With r²SCAN, we obtain for CaMgTi2O6 (P2_1/m) a formation energy of -3.29 eV atom⁻¹.
Experiment gives Sr5Au2O8 (F222) a volume of 14.97 Å³/atom (diffraction). With r²SCAN, we obtain for Sr5Au2O8 (I4/mmm) a volume per atom of 15.0 Å3/atom.
Calculations on Y3InSb4O16 (P2/c) with a calculation of effective masses (r²SCAN on HSE06's structure, without spin-orbit coupling) yield a ⟨mh*⟩ of 9.24 m₀, a conduction-band density of states effective mass of 0.57 m₀, an electron effective mass in the lightest direction of 0.35 m₀, a m*e along the heaviest axis of 3.70 m₀, a vertical energy gap from the conduction band edge to the next band up of 1.21 eV and a m*_DOS,h of 7.20 m₀.
Calculations on Au2GaAl3 (P-4m2) (wavelength: 633, thickness: 10) with PBEsol, for the best-conducting or the mean polarisation (remark: above a zero of ε1 at 1.96 eV that is too damped to count) yield a lowest plasmon energy ħω_p (highest-conductivity or averaged polarization) of 15.69 eV.
With r²SCAN, we obtain for KCu2S2 (I4/mmm) a width of the transparency window above the lowest plasmon of 0.47 eV, a hyperbolic window width ΔE of 0.08 eV, a chroma C* of 35, a L* of 54, a CIELAB red–green component of -20 and a yellowness (b*) of 29.
With GGA-PBEsol, we obtain for MgPdAg2 (P4/mmm) an intrinsic resistivity at 300 K of 3.8 μΩ·cm.
Experimentally, TlF (Pma2) has a volume of 21.63 Å³/atom (diffraction). With r²SCAN+rVV10, we obtain for TlF (thallous fluoride) (Cmcm) a volume per atom of 20.5 Å3/atom.
With r²SCAN+rVV10 with independent particles and G0W0's gap, at long wavelengths, we obtain for CsLiBe2Cl6 (P1) (gap: G0W0, wavelength: 157, thickness: 500) an index of refraction n(λ → ∞) at the independent-particle level of 1.60 and a Δn(ω→0) in the IPA of 0.006.
Measurements on InTaO4 (P2/c) find a volume of 11.98 Å³/atom (diffraction). With HSE06, we obtain for monoclinic indium orthotantalate a volume per atom of 12.1 Å3/atom.
Calculations on Ag2Cd5In4Se12 (I222) with r²SCAN+rVV10, averaged at 300 K yield a ⟨mh*⟩ of 1.08 m₀.
With the Bethe-Salpeter equation (on r²SCAN's bands), we obtain for Si2H2BrCl (Pm) a BSE binding energy of the lowest singlet exciton of 0.987 eV, a first bright exciton energy above S1 of 0.000 meV, an offset above S1 of the lowest singlet exciton that is not optically dark of 0.000 meV, a first bright exciton's total oscillator strength of 2.93 per nm³, an oscillator strength of the first bright exciton along its strongest polarization direction of 8.8 per nm³ and a singlet–triplet energy gap ΔEST of 245.8 meV.
Calculations on BeF2 (P41212) with r²SCAN+rVV10 yield a net spin moment of 0.00 μ_B/atom.
Calculations on LiMgIn2 (I4/mmm) (wavelength: 300, thickness: 10) with GGA-PBEsol yield a minimum plasma energy over polarizations of 7.70 eV, a R(300 nm) of 77 %, a plasmonic figure of merit −ε′/ε″ at 300 nm of 2.16, a L* of 87, a CIELAB red–green component of 1 and a yellowness (b*) of -1.
Calculations on KIO3 (P1) with r²SCAN yield a highest piezoelectric coupling k² for thickness-shear vibration of 14.1 %, a maximum e31,f of 0.40 C m⁻² and a largest ratio of the squared effective piezoelectric coefficient e31,f to the absolute permittivity of 1.8 GPa.
Calculations on beta-PdBi2 with r²SCAN yield a hyperbolic window width ΔE of 0.00 eV, a chroma C* of 2, a L* of 82, a CIELAB red–green component of -1, a yellowness (b*) of -1 and a minimum plasma energy over polarizations of 5.44 eV.
With r²SCAN+rVV10, averaged at 300 K, we obtain for CdZrO3 (cadmium zirconate) (R-3) a ⟨mh*⟩ of 2.20 m₀.